| Compound | Space group | Case | Theory | Remark | Result | observed |
|---|---|---|---|---|---|---|
| In2TeSe | Cm | - | MACE-MPA-0+D3(BJ) (machine-learned potential) | - | volume 32.3 Å³ per atom | - |
| CaCu2O2 | I41/amd | - | MACE-MPA-0 (machine-learned potential) | - | formation energy -1.51 eV per atom | - |
| marcasite-type ruthenium ditelluride | Pnnm | +3.6% strain applied along the [100] axis | PBE | - | uniaxial stress, positive in tension 4.339 GPa | - |
| W₂SeTe₃ | - | 2D sheet, biaxially strained in plane by +0.75% | PET-OMAD-S (machine-learned potential) | - | energy relative to the unstrained cell 1.503 meV/atom; mean in-plane stress, positive in tension 0.913 N/m | - |
| TiMoN | P3m1 | - | SevenNet-l3i5 (machine-learned potential) | - | shear modulus (Hill average) 87.88 GPa; Young's modulus (Hill average) 238.3 GPa; elastic constant C11 400.0 GPa; elastic constant C12 184.6 GPa; elastic constant C13 213.4 GPa; elastic constant C33 472.5 GPa | - |
| aluminum nitride | - | - | PBEsol | without LO-TO splitting | highest zone-center phonon 718 cm⁻¹ | AlN (F-43m): highest zone-centre phonon = 646 cm⁻¹ (film, infrared spectroscopic ellipsometry) |
| cubic NbHf₃O₈ | Pm3̄m | - | r2SCAN | doubtful | density of states within about 0.4 eV of the Fermi level 0.332 states/eV per atom | - |
| hexagonal MoWS₄ | P6̄m2 | - | PBE+D3(BJ) | - | volume 17.3 Å³ per atom | - |
| rhombohedral CaSrS₂ | R3̄m | - | SCAN | - | calculated band gap 2.86 eV | - |
| orthorhombic AlGaN₂ | Pmn2₁ | (100) biaxial strain, ε = -1.5% | PW91 | - | hole mass (harmonic mean over directions) 0.630 m_e | - |
| orthorhombic AlGaInAs₃ | Imm2 | (100) biaxial strain, ε = +1.5% | PBE | - | lattice constant a 4.122 Å; lattice constant b 4.225 Å; lattice constant c 17.95 Å; density 4.636 g/cm³; mean distance to the nearest neighbour 2.537 Å; shortest distance from In to its first shell of neighbours 2.659 Å | - |
| rhombohedral Ge₃Si₃N₈ | R3̄m | (0001) biaxial strain, ε = +0.5% | SevenNet-0 (machine-learned potential) | - | volume 9.4 Å³ per atom | - |
| orthorhombic MnZr₃Hf₄ | Pmm2 | [001]–[010] shear strain: +3.38% | MACE-MPA-0 (machine-learned potential) | - | energy relative to the unstrained cell 1.720 meV/atom; shear stress 0.737 GPa | - |
| trigonal In₂NAs | P3m1 | - | PBEsol | - | volume 21.2 Å³ per atom | - |
| tetragonal magnesium chromite | I4₁/amd | (001) biaxial strain, ε = +3% | r2SCAN | - | magnetic moment 0.00 μB per atom | - |
| Fe6GaIn | P4/mmm | at 10 GPa | r2SCAN | - | density of states within about 0.2 eV of the Fermi level 0.379 states/eV per atom; spin polarisation near the Fermi level -39.68 %; largest spin moment on one atom 2.554 μB | - |